DFT results

## B3InP4 [I-42m, no. 121]
PET-OMAD-S (machine-learned potential) results
elastic modulus C44: 103.2 GPa
isotropic Poisson ratio (VRH): 0.233
H_V (empirical estimate): 12.66 GPa
polycrystalline longitudinal sound velocity: 7.823 km s⁻¹
v_t (polycrystal): 4.617 km s⁻¹
Θ_D (elastic): 627.4 K

## CHfNZr [P3m1, no. 156]
MACE-MPA-0 (machine-learned potential) results
incompressibility: 241 GPa

## AgAl3Cu [P3m1, no. 156]
SevenNet-0 (machine-learned potential) results
incompressibility: 93 GPa

## AuGeLu [P63mc, no. 186], at 12 GPa
DFT-r2SCAN results
bulk resistivity × MFP, c direction: 134.1 10⁻¹⁶ Ω m²

## Ge2STe [R3m, no. 160], +0.75% biaxial strain in the (0001) plane
DFT (LDA) results
calculated E_g: 0.37 eV

## c-boron arsenide
GW (G0W0 from PBE) results
calculated E_g: 1.77 eV
measured: band gap 1.82 eV (cubic (zinc blende), single crystal, 300 K, UV-visible absorption)

## Nb2C [P-3m1]
DFT-PBEsol results
bulk resistivity × MFP, c direction: 19.56 10⁻¹⁶ Ω m²

## cubic rubidium sulphide
DFT-HSE06 results
calculated E_g: 3.02 eV